## α-Mg<sub>3</sub>Sb<sub>2</sub>
vdW-DF-C09 results
lowest ω<sub>opt</sub>(Γ) (< 0 if imaginary): 78.56 1/cm

## AgO<sub>3</sub>Ta (Pm-3m)
PET-MAD-S 1.6 (machine-learned potential) results
average volume per atom: 12.4 Å^3/atom
measured: AgO3Ta (R3c): volume 12.10 Å³/atom (diffraction)

## Sr2TiReO6 (Fm-3m)
MACE-MPA-0 (machine-learned potential) results
formation enthalpy: -2.74 eV atom⁻¹

## rhombohedral KNbO<sub>3</sub>, +2% uniaxial strain parallel to [11-20]
HSE06@PBE results
theoretical energy gap: 3.91 eV

## PtSiTi (Pnma), -4.5% (001) biaxial strain
DFT (PBEsol) results
a-axis length: 6.016 Å
b lattice parameter: 3.610 Å
c-axis length: 7.610 Å
density: 10.89 g/cm³
mean NN distance: 2.438 Å
smallest first-neighbour distance of platinum: 2.393 Å
measured: PtSiTi (Pnma): a = 6.336, b = 3.802, c = 7.337 Å (powder XRD, on the paper's own axes)

## Cs<sub>2</sub>I<sub>6</sub>Sn (Fm-3m), -2% uniaxial strain parallel to [111]
WC results
average volume per atom: 40.4 Å^3/atom
measured: unstrained Cs2I6Sn (Fm-3m): volume 43.67 Å³/atom (293 K, diffraction)

## AgCo3 (Pmmm)
PET-OMat-S (machine-learned potential) results
shear modulus (VRH average): 60.01 GPa
Hill Young's modulus E<sub>H</sub>: 157.9 GPa
ν<sub>VRH</sub>: 0.316
longitudinal wave velocity of the polycrystalline aggregate: 4.902 km/s
transverse elastic wave velocity in the polycrystal: 2.543 km/s
Debye temperature from elastic constants: 362.9 K

## MgO<sub>2</sub>Zn (P3m1), +3% (0001) biaxial strain
GW (G₀W₀@PBE) results
theoretical energy gap: 3.49 eV
measured: MgO2Zn (alloy, P63mc): band gap 4.5 eV (film)

## WSTe (P-6m2)
PBE+D3(BJ) results
formation enthalpy: -0.43 eV atom⁻¹

## orthorhombic Pb₄SSeTe₂ (Pmm2), +0.8% (001) biaxial strain
hybrid DFT (HSE06) results
remark: doubtful: the step to a band edge, which was taken from another method's bands, may not hold here
theoretical minimum direct energy gap: 1.043 eV

## NiSi<sub>2</sub> (Fm-3m), pressurized to 4.5 GPa
DFT (r2SCAN) results
lowest ω<sub>opt</sub>(Γ) (< 0 if imaginary): 335.3 1/cm

## GdFeO3-type BiNiO<sub>3</sub>, +2% (001) biaxial strain
DFT-LDA results
maximum first-shell bond length around bismuth: 2.563 Å
strain perpendicular to the (001) plane: -2.385 %

## AgLiO<sub>6</sub>Ta<sub>2</sub> (R32)
MACE-MPA-0 (machine-learned potential) results
formation enthalpy: -2.49 eV atom⁻¹

## CGa<sub>2</sub>S (P3m1), +1% (0001) biaxial strain
DFT (PBE) results
remark: doubtful
theoretical energy gap: 1.00 eV

## 1T-HfS<sub>2</sub> (P-3m1)
GW (G₀W₀@PBE) results
theoretical minimum direct energy gap: 2.827 eV

## Cd5Zn5S2Te8 (Cm)
DFT (PBEsol) results
average volume per atom: 29.0 Å^3/atom